According to MACE-MPA-0 (machine-learned potential), La2CoAlO6 (space group P4/mmm) (+2% biaxial strain in the (100) plane, other dimensions held) has an energy relative to the unstrained cell of 10.65 meV/atom and a mean in-plane stress, positive in tension of 7.170 GPa.

According to r²SCAN, PbGe4Si7 (space group Cm) has a formation energy of 0.12 eV/atom.

At the PET-OMAD-S (machine-learned potential) level, fluorite-type Al2Cu (space group Fm-3m) (-1% biaxial strain in the (001) plane) (remark: without LO-TO splitting) shows a highest zone-center phonon of 297 cm-1.

According to PBEsol, ScInGa2O6 (space group R3) (R3 order with 25% unlike pairs) has a volume of 10.9 Å³/atom.

At the PBE level, ordered Na0.5Li0.5C (space group C2/c) (remark: doubtful) shows a hole mass (harmonic mean over directions) of 2.449 m_e.

According to PET-MAD-S 1.6 (machine-learned potential), ordered Si0.5Ge2.5P4 (space group Pm) (at 2 GPa) has a volume of 22.1 Å³/atom.

According to PBE, Ni4Zn (space group R-3m) (-0.8% uniaxial strain along [0001]) has a volume of 11.3 Å³/atom.

According to PBEsol, MnMoN2 (space group P-6m2) (+2% biaxial strain in the (11-20) plane) has a volume of 9.3 Å³/atom.

At the LDA level, Pb3SnTi2O9 (space group Cm) (+1% uniaxial strain along [010]) (remark: doubtful: the cell may not be fully relaxed) shows an electron effective mass of 1.22 m_e.

According to PET-OMat-S (machine-learned potential), CaAs2O6 (space group P-31m) has a shear modulus (Hill average) of 60.83 GPa, a Young's modulus (Hill average) of 155.4 GPa, an elastic constant C11 of 282.6 GPa, an elastic constant C12 of 110.9 GPa, an elastic constant C13 of 50.12 GPa and an elastic constant C33 of 143.8 GPa.

According to PBE, Co7Pd3 (space group P3m1) (-0.5% uniaxial strain along [1-100]) has a lattice constant a of 2.614 Å, a lattice constant c of 20.86 Å, a density of 9.807 g/cm³, a mean distance to the nearest neighbour of 2.506 Å, a shortest distance from Co to its first shell of neighbours of 2.423 Å and a longest distance from Co to its first shell of neighbours of 2.672 Å.

Experiment gives unstrained CuCl (P63mc) a volume of 21.25 Å³/atom (diffraction). At the PBE level, beta-CuCl (-1% biaxial strain in the (0001) plane) shows a volume of 20.0 Å³/atom.